Calculations on the (100) Rh₂Sn₂Sr surface (space group P4/nmm) (thickness t = 9.0 Å) with optB88-vdW yield a calculated band gap of 0.00 eV.

With HISS, we obtain for the (101) ordered NbW₀.₈Mo₀.₂ surface (space group P4/mmm) (thickness t = 6.3 Å) a calculated band gap of 0.00 eV.

Calculations on SrPb2O2Cl2 (space group C2/m) with rev-vdW-DF2 yield a calculated band gap of 2.39 eV.

Calculations on AlAs₂Ga₄N₃ (space group P1) with r2SCAN meta-GGA yield a calculated band gap of 1.19 eV.

Calculations on the (101) Ta₄TiW₅ surface (space group P4/mmm) (thickness t = 9.4 Å) with vdW-DF-cx yield a calculated band gap of 0.00 eV.

With HSE06 hybrid DFT, we obtain for the (112̄0) LaSiZn surface (space group P6̄m2) (thickness t = 16.7 Å) a calculated band gap of 0.00 eV.

With HSE06 hybrid DFT, we obtain for the (311) Mn₃Pt surface (space group Pm3̄m) (thickness t = 5.4 Å) a calculated band gap of 0.00 eV. When bulk Mn3Pt (cubic L1_2, Pm-3m) is measured, the band gap is 0 eV (metallic, no gap).

With PBEsol+DMFT, we obtain for Mo₄NbW₂ (space group Fmmm) a calculated band gap of 0.00 eV.

With HISS, we obtain for the (100) GeSi₅VW₂ surface (space group Fmm2) (thickness t = 9.0 Å) a calculated band gap of 0.00 eV.

Calculations on LaO₆OsRa₂ (space group Fm3̄m) with PBEsol+SOC (remark: not the ground state) yield a calculated band gap of 0.00 eV.

Calculations on the (110) Al₂InIr₃ surface (space group P4/mmm) (thickness t = 4.2 Å) with HSE06 hybrid DFT yield a calculated band gap of 0.00 eV.

With MS-B86bl, we obtain for the (100) LaPdRhSi₂ surface (space group I4̄m2) (thickness t = 8.3 Å) a calculated band gap of 0.00 eV.